Hg2SiTe4 (I-4): calculated and measured properties

Lattice constant a
- calculated, r²SCAN: 6.138 Å
- lab: 6.047 Å (293 K, powder X-ray diffraction)

Lattice constant c
- calculated, r²SCAN: 12.27 Å
- lab: 12.012 Å (293 K, powder X-ray diffraction)